Computed values

According to r2SCAN, for the best-conducting or the mean polarisation, ErCo₂Si₂ (erbium cobalt silicide) (I4/mmm) (remark: above a zero of ε1 at 1.94 eV that is too damped to count) has a lowest plasmon energy for the most conductive or the average polarisation of 17.72 eV.
According to r2SCAN, for the best-conducting or the mean polarisation, HfTiZnN (hafnium titanium zinc nitride) (Cmcm) (remark: above a zero of ε1 at 1.55 eV that is too damped to count) has a lowest plasmon energy for the most conductive or the average polarisation of 16.42 eV.
According to HSE06+D3, (CS2)(S12) (R-3m) has a volume per atom of 24.8 A^3/atom. Experiment gives it a volume of 25.30 Å³/atom (diffraction).
At the DFT (r2SCAN) level, Bi2O2(TeO3) (Aem2) shows a shear modulus of 28 GPa and an elastic modulus (E) of 70 GPa.
According to r2SCAN+rVV10, a (011̄2)-oriented Ag₃BO₃ surface (R3̄c) has a specific surface energy of 0.63 J m⁻².
According to hybrid DFT (HSE06), Ca₃Bi₂Te₆ (calcium bismuth telluride) (R3̄m) has a ΔHf of -1.11 eV/atom.
At the DFT (r2SCAN) level, Na₅UO₅ (sodium uranium oxide) (C2/m) shows a ΔHf of -2.34 eV/atom.
According to hybrid DFT (HSE06), Ba₃NiO₄ (barium nickel oxide) (R3̄) has a volume per atom of 18.4 A^3/atom.
According to hybrid DFT (HSE06), Cd₂Ge₂AsP₃ (C2) has a volume per atom of 23.1 A^3/atom.
At the OFR2 level, NbNi₅Cu₂ intermetallic (I4/mmm) shows a ΔHf of 0.03 eV/atom.
According to DFT (r2SCAN), Sc3As2Se (Immm) has a crystallographic density Dx of 4.92 g/cm3, a decomposition energy (negative if stable) of -3 meV per atom, a cohesive energy (E_coh) of 5.11 eV/atom and a density of states at the Fermi energy of 0.30 per eV per atom.
According to DFT (r2SCAN), Y₃As₂Te (C2/m) has a bulk resistivity at room temperature of 21.4 μΩ-cm.